Within SevenNet-0 (machine-learned potential), hexagonal Zr3Pd2NiAl3 (No. 189) (remark: doubtful: it relaxed to a cell whose proportions differ from the given one's by over 8%) is found to have a cell volume per atom of 17.4 Å3/atom.
Within DFT (PBEsol), orthorhombic CdHg3MgSe5 (No. 44) is found to have a cell volume per atom of 28.3 Å3/atom.
trigonal In2Al4As3Sb3 (No. 156) was studied in DFT (PBEsol), where its cell volume per atom equals 27.6 Å3/atom.
Nb4CuTe8 (F-43m) was studied in PET-OMat-S (machine-learned potential), where its cell volume per atom equals 26.6 Å3/atom.
tetragonal CsK2MnS4 (No. 121) was studied in DFT (PBEsol), where its cell volume per atom equals 31.2 Å3/atom.
Within DFT (PBEsol), ilmenite-type zinc metastannate (No. 148) (under uniaxial strain of +1% in the [0001] direction) is found to have a cell volume per atom of 11.5 Å3/atom.
As measured, unstrained TiGe2 (Fddd) has a volume of 15.97 Å³/atom (diffraction). Within DFT (PBEsol), TiSi2-type titanium digermanide (under uniaxial strain of +1% in the [100] direction) is found to have a cell volume per atom of 15.6 Å3/atom.
Within DFT (PBEsol), tetragonal ordered InAs0.875Sb0.125 (No. 115) is found to have a cell volume per atom of 29.0 Å3/atom.